When monoclinic NiIn2PuO8 in C2/m is calculated with r²SCAN+U, the calculated VBM–CBM gap is 0.44 eV. We ran hybrid DFT (HSE06) on tetragonal Ba2MnPd3As4 in P-4m2 and found that its calculated VBM–CBM gap is 0.00 eV. We ran hybrid DFT (HSE06) on Sr3Ni2Cu2Sb4 in P-3m1 and found that its calculated VBM–CBM gap is 0.00 eV. We ran hybrid DFT (HSE06) on Cd(H2PO4)2·2H2O in P21/c and found that its calculated VBM–CBM gap is 6.42 eV. We ran hybrid DFT (HSE06) on orthorhombic Ba5Ir2O10 in C2221 and found that its calculated VBM–CBM gap is 1.33 eV. When triclinic C24H20N2O6 in P-1 is calculated with r²SCAN+rVV10, the calculated VBM–CBM gap is 2.57 eV. We ran DFT (r2SCAN) on Ca3Au4Ga7 in C2/m and found that its calculated VBM–CBM gap is 0.00 eV. When rhombohedral CsLi6IrO6 in R-3m is calculated with hybrid DFT (HSE06), the calculated VBM–CBM gap is 1.66 eV. When tetragonal NbPt2 in I4/mmm is calculated with DFT (r2SCAN), the calculated VBM–CBM gap is 0.00 eV. When monoclinic Sc2O2IBr in C2/m is calculated with r²SCAN+rVV10, the calculated VBM–CBM gap is 2.93 eV. When orthorhombic BaAgCuS2 in Cmme is calculated with DFT (r2SCAN), the calculated VBM–CBM gap is 1.39 eV. We ran hybrid DFT (HSE06) on monoclinic Sr2CaWO6 in C2/m and found that its calculated VBM–CBM gap is 4.55 eV. When Sr2CaWO6 (double perovskite, P21/c) is measured, the band gap is 3.51 eV (powder, optical gap quoted from earlier work). When monoclinic Rb2CdNp3O12 in C2/c is calculated with hybrid DFT (HSE06), the calculated VBM–CBM gap is 2.90 eV. When monoclinic AuPu(PO4)2 in C2/m is calculated with hybrid DFT (HSE06), the calculated VBM–CBM gap is 1.18 eV. When KAcCu2H6 in C2/c is calculated with hybrid DFT (HSE06), the calculated VBM–CBM gap is 2.15 eV. When monoclinic GaSnIrS2 in Cm is calculated with hybrid DFT (HSE06), the calculated VBM–CBM gap is 1.39 eV.